{"formula": "CuV2S4", "sg": "Fd-3m", "xc": "optB86b-vdW", "remark": "in its own antiferromagnetic order", "magnetization M [μ_B/atom]": 0.00}
{"formula": "α-zinc molybdenum oxide", "measured": "optical gap = 3.96 eV (roughly, as the cut-off of a 2 mm thickness, at an unstated temperature, by optical transmission, on a single crystal)", "xc": "HSE06", "calculated Eg^dir [eV]": 5.37}
{"formula": "Cs2TlAgBr6", "sg": "Fm-3m, #225", "xc": "HSE06", "ΔHf [eV atom⁻¹]": -1.14}
{"formula": "half-Heusler MnPtSn", "sg": "F-43m", "measured": "volume = 20.47 Å³/atom (diffraction)", "xc": "vdW-DF3-opt2", "V/N [Å3/atom]": 19.5}
{"formula": "B1 calcium monoselenide", "measured": "bulk modulus = 51 GPa (equation of state)", "xc": "revPBE+D3", "bulk elastic modulus [GPa]": 53}
{"formula": "K2PdSe10", "sg": "Pbam, #55", "xc": "HSE06+D3", "ΔHf [eV atom⁻¹]": -0.45}
{"formula": "scandium(III) fluoride", "sg": "Pm-3m, #221", "xc": "PBE0", "εs": 6.9}
{"formula": "NaCl-type rubidium bromide", "measured": "zone-centre TO phonon = 88 cm⁻¹ (infrared reflectivity oscillator fit)", "xc": "AM05", "TO phonon frequency at Γ [1/cm]": 74.1}
{"formula": "CeRu2Si2", "sg": "I4/mmm, #139", "xc": "r2SCANh", "spin magnetic moment μS on the cerium atom [Bohr magnetons]": 0.96}
{"formula": "monoclinic thallium gallium selenide", "measured": "a = 10.772, b = 10.771, c = 15.636 Å (monoclinic layered, literature crystal structure, on the paper's own axes)", "xc": "GGA-PBE", "remark": "it relaxed far from the starting structure", "a-axis length [Å]": 11.040, "lattice parameter b [Å]": 11.006, "c-axis length [Å]": 16.046, "lattice angle β [deg]": 99.46}
{"formula": "calcite-type vanadium(III) borate", "measured": "a = 4.573, c = 14.32 Å (diffraction)", "xc": "RPBE", "a-axis length [Å]": 4.672, "c-axis length [Å]": 14.884}
{"formula": "zirconium trisulphide", "sg": "P2_1/m, #11", "measured": "a = 5.111, b = 3.618, c = 8.973 Å (powder XRD at room temperature, on the paper's own axes)", "xc": "revPBE+D3", "a-axis length [Å]": 5.044, "lattice parameter b [Å]": 3.588, "c-axis length [Å]": 8.716, "lattice angle β [deg]": 97.14}
{"formula": "spinel zinc thiochromite", "sg": "Fd-3m, #227", "xc": "revPBE", "ΔHf [eV atom⁻¹]": -0.74}
{"formula": "Y-124", "sg": "Cmmm, #65", "xc": "r2SCAN+rVV10", "spin magnetic moment μS on the copper atom [Bohr magnetons]": 0.47}
{"formula": "perovskite potassium zinc trifluoride", "sg": "Pm-3m, #221", "measured": "a = 4.05 Å", "xc": "rVV10", "a-axis length [Å]": 4.099}
{"formula": "thallium lead triiodide", "sg": "Cmcm, #63", "measured": "band gap = 2.3 eV", "xc": "optB88-vdW", "calculated electronic band gap [eV]": 2.06}
{"formula": "kesterite copper zinc tin sulphide", "case": "r²SCAN-relaxed geometry", "xc": "PBE0", "calculated Eg^dir [eV]": 1.96}
{"formula": "Ba(IO3)2·H2O", "sg": "C2/c, #15", "measured": "b = 7.981 Å (single crystal, 295 K, single-crystal X-ray diffraction, on the paper's own axes)", "xc": "AM05", "a-axis length [Å]": 13.402, "lattice parameter b [Å]": 8.116, "c-axis length [Å]": 8.995, "lattice angle β [deg]": 131.79}
{"formula": "double perovskite strontium yttrium tantalate", "xc": "r2SCAN+rVV10", "ΔHf [eV atom⁻¹]": -3.53}
{"formula": "δ-tantalum(III) nitride", "sg": "Fm-3m, #225", "measured": "TaN (P6/mmm): volume = 11.31 Å³/atom (diffraction)", "xc": "HSE06", "V/N [Å3/atom]": 10.5}
{"formula": "B2 rhodium aluminide", "measured": "a = 2.981 Å (B2)", "xc": "GGA-PBE", "a-axis length [Å]": 3.001}
{"formula": "Sc5Pb3", "sg": "P63/mcm", "xc": "MS2", "magnetization M [μ_B/atom]": 0.00}
{"formula": "wolframite-type magnesium wolframate", "sg": "P2/c, #13", "measured": "highest zone-centre phonon = 917 cm⁻¹ (Raman spectroscopy)", "xc": "PBE+U", "remark": "without LO-TO splitting", "maximum zone-center phonon frequency (no LO-TO splitting) [1/cm]": 882}
{"formula": "molybdenum(II) iodide", "sg": "Cmce, #64", "measured": "volume = 34.64 Å³/atom (diffraction)", "xc": "OFR2", "V/N [Å3/atom]": 35.8}
{"formula": "NaCl-type barium monoselenide", "case": "after r2SCAN+rVV10 structural relaxation", "measured": "smallest direct gap = 3.66 eV (NaCl type, single crystal, 2 K, direct gap at X point)", "xc": "QSGW", "calculated Eg^dir [eV]": 4.46}
{"formula": "platinum", "measured": "bulk modulus = 278 GPa", "xc": "vdW-DF3-opt2", "bulk elastic modulus [GPa]": 267}
{"formula": "cadmium monoantimonide", "sg": "Pbca, #61", "case": "after r2SCAN+rVV10 structural relaxation", "xc": "QSGW", "calculated Eg^dir [eV]": 0.82}
{"formula": "beta-cadmium diphosphide", "measured": "a = 5.277, c = 19.753 Å", "xc": "r2SCAN+D4", "a-axis length [Å]": 5.293, "c-axis length [Å]": 19.765}
{"formula": "monoclinic indium orthoniobate", "xc": "LDA", "isotropic shear modulus [GPa]": 68.2, "E_iso [GPa]": 182, "ν (polycrystalline)": 0.337, "second-order elastic constant C11 [GPa]": 268, "second-order elastic constant C12 [GPa]": 163, "second-order elastic constant C13 [GPa]": 158}
{"formula": "oldhamite (calcium monosulfide)", "measured": "zone-centre LO phonon = 342 cm⁻¹", "xc": "revPBE", "highest zone-centre mode frequency (LO/TO splitting included) [1/cm]": 329, "wavenumber of the LO mode at the zone centre [1/cm]": 329}
{"formula": "AlB2-type magnesium diboride", "sg": "P6/mmm, #191", "measured": "bulk modulus = 143.9 GPa (ceramic, resonant ultrasound spectroscopy)", "xc": "HSEsol", "bulk elastic modulus [GPa]": 156}
{"formula": "Ba5(BO3)3F", "sg": "Pnma, #62", "measured": "volume = 16.12 Å³/atom (293 K, diffraction)", "xc": "BLYP", "V/N [Å3/atom]": 17.4}